Calculated properties

We ran r2SCAN meta-GGA on monoclinic Pd<sub>3</sub>NiSi<sub>4</sub> [P2<sub>1</sub>/m, No. 11] and found that its modulus of rigidity is 70 GPa and its Young's modulus is 185 GPa. We ran r2SCAN meta-GGA on orthorhombic Al<sub>5</sub>Co<sub>6</sub>Ge [Cmmm, No. 65] and found that its modulus of rigidity is 121 GPa and its Young's modulus is 298 GPa. We ran r2SCAN meta-GGA on a (111)-oriented orthorhombic MoTaB surface [Cmcm, No. 63] and found that its adsorption energy of the undissociated H<sub>2</sub>O molecule with the r²SCAN meta-GGA is -0.99 eV. We ran r2SCAN meta-GGA on trigonal SnZnN<sub>2</sub> [P3m1, No. 156] and found that its modulus of rigidity is 75 GPa and its Young's modulus is 198 GPa. We ran HSEsol on monoclinic BaAs<sub>2</sub>S<sub>4</sub> [P2<sub>1</sub>/c, No. 14] and found that its mean atomic volume is 23.9 Å³ per atom. We ran r2SCAN meta-GGA on tetragonal Ag<sub>4</sub>Ge [I4/m, No. 87] and found that its magnetization M is 0.00 μ_B/atom. We ran r2SCAN+rVV10 on triclinic NbSe<sub>2</sub>Br<sub>2</sub> [P-1, No. 2] and found that its mean atomic volume is 26.2 Å³ per atom. In the lab, NbSe2Br2 (P-1) shows a volume of 26.08 Å³/atom (diffraction). When bismuth incorporated on the titanium sublattice (Bi<sub>Ti</sub>) in orthorhombic TiSc<sub>2</sub>O<sub>5</sub> [Cmc2<sub>1</sub>, No. 36] is calculated with r2SCAN, against HSE06's band edges, the donor depth below E<sub>c</sub> is 2.46 eV, the acceptor ionisation energy (E<sub>A</sub> − E<sub>V</sub>) is 2.52 eV and the ionization energy of the deepest defect level, measured from the nearer band edge is 2.46 eV.